Computed values

| formula | space group | system | theory | remark | result | measured |
|---|---|---|---|---|---|---|
| beta-quartz SiO2 | - | +3% (0001) biaxial strain | HSE06@PBE | - | theoretical direct band gap 7.678 eV | unstrained SiO2 (P42/mnm): optical gap = 8.75 eV (single crystal, 290 K, optical absorption threshold) |
| VPt3Se8 | P2/m, monoclinic | - | PET-OMat-S (machine-learned potential) | doubtful: it includes the strain energy of another functional's geometry | ΔH_f -0.40 eV per atom | - |
| SnGe2SiO8 | Pmmm, orthorhombic | +0.75% (001) biaxial strain | PBE0@PBE | - | theoretical band gap E_g 3.70 eV | - |
| alpha-MgCl2 | - | -1.2% (0001) biaxial strain | PBE+D3(BJ) | - | E_strain 1.843 meV/atom; average of the two in-plane principal stresses (tension taken as positive) -1.093 GPa | - |